[HSE06@PBE] calcium hexafluoroplumbate (Fm-3m): theoretical bandgap energy = 6.00 eV
[HSE06@PBE] AlIn2P2As (I-4m2): theoretical minimum vertical band gap = 1.630 eV
[WC] fcc calcium, under 3 GPa (remark: doubtful: the average over energy may be far from the value at the Fermi level itself, and can even change the other way): DOS near EF (about ±0.2 eV) = 1.136 states/eV per atom
[DFT (PBEsol)] CuRhO2 (copper rhodium oxide) (R-3m) (remark: doubtful: the cell is unstable against strain in DFT): elastic stiffness c11 = 199.2 GPa, elastic stiffness c12 = 231.7 GPa, elastic stiffness c13 = 161.0 GPa, elastic stiffness c33 = 171.0 GPa, elastic stiffness c44 = -77.33 GPa
[PBEsol on HSE06 bands + SOC] BeZnS2 (beryllium zinc sulfide) (P-4m2) (remark: doubtful): directionally averaged electron mobility at room temperature = 150.9 cm² V⁻¹ s⁻¹, ab-plane electron mobility μe at room temperature = 120.5 cm² V⁻¹ s⁻¹, μe along c at room temperature = 211.8 cm² V⁻¹ s⁻¹, electron mobility along the stress direction at room temperature = 211.7 cm² V⁻¹ s⁻¹, μn (⊥ stress, avg., 300 K) = 120.5 cm² V⁻¹ s⁻¹, μp at room temperature (isotropic average) = 87.47 cm² V⁻¹ s⁻¹
[DFT (PBEsol)] Nb2MoCN2 (P3m1): E_f = -0.90 eV per atom
[r²SCAN+rVV10] InBPSb (R3m): wavenumber of the lowest-lying optical phonon at the Brillouin zone centre (negative if imaginary) = 66.21 1/cm
[WC] perovskite KMgF3 (Pm-3m): average volume per atom = 12.7 Å³ per atom; vs measured: volume 12.67 Å³/atom (diffraction)